Formula  Space group  Case  Theory  Remark  Theoretical E_gap [eV]  observed
zirconium nickel tin half-Heusler  -  (001) in-plane biaxial strain of -1%  GW (G0W0 from PBE)  -  1.0  unstrained ZrNiSn (half-Heusler, F-43m): band gap 0.45 eV (single crystal, optical reflectivity with Kramers-Kronig analysis)
SnPb3Se2Te2  No. 6  -  PBE0@PBE  doubtful: the step to a band edge, which was taken from another method's bands, may not hold here  1.1  -
paraelectric lithium niobate  -  4 GPa  HSE06@PBE  -  4.6  LiNbO3 (R3c): optical gap 3.95 eV (taking the gap as indirect, at an unstated temperature, by optical absorption, on a near-stoichiometric single crystal)
ordered In0.75Ga0.25Te0.5Se0.5  No. 5  uniaxial strain ∥ [001]: -1.6%  LDA  -  0.2  -
wurtzite indium arsenide  No. 186  (11-20) in-plane biaxial strain of -1%  r2SCAN+D4  -  0.2  InAs (wurtzite, P63mc): band gap 0.48 eV (nanostructure, 10 K, polarized photocurrent spectroscopy)
ordered Al0.5InGa0.5O3  No. 146  -  PBE0  -  4.3  -
yttrium orthoaluminate  No. 74  -  revPBE  -  4.5  -
ordered VSe1.5Te0.5  -  2D sheet  HSE06  doubtful: the run may have ended in a false, metastable or unconverged electronic or spin state  0.6  -
BaFCl  No. 129  in the SrFCl lattice  HSE06@PBE  -  6.5  -
Al2SeS  P3m1  +1.6% biaxial strain in the (0001) plane, other dimensions held  GW (G0W0 from PBE)  -  2.2  -
rutile hafnium oxide  -  -  HSE06  -  5.6  HfO2 (phase not stated): band gap 5.8 eV (approximate value)
Pb2SnZrS2O4  No. 87  -  HSE06@PBE  -  1.7  -
WMoP2I2  Pmc21  -1.5% biaxial strain in the (010) plane  optB88-vdW  -  0.0  -
Mg2CdZnO4  P4mm  -  AM05  -  0.7  -
AlIn3O6  R-3  -  r²SCAN  -  2.4  -
ordered AlSe0.75S0.25  No. 6  -  PBE0@PBE  -  2.5  -